Calculated properties

Task: estimate the r²SCAN result for LiCu3Ti2O6 [C2/m].
Answer: mean atomic volume 11.0 Å3/atom

Task: estimate the r2SCAN+rVV10 result for MgCoSb6 [C2/c].
Answer: mean atomic volume 25.3 Å3/atom

Q: What does r²SCAN give for Cr6TcOs [Pm-3]?
A: The mean atomic volume is 12.6 Å3/atom.

In experiments on N2O5 (P63/mmc), the volume is 11.89 Å³/atom (diffraction).
Q: What does r2SCAN+rVV10 give for nitronium nitrate (N2O5) [P63/mmc]?
A: The mean atomic volume is 11.3 Å3/atom.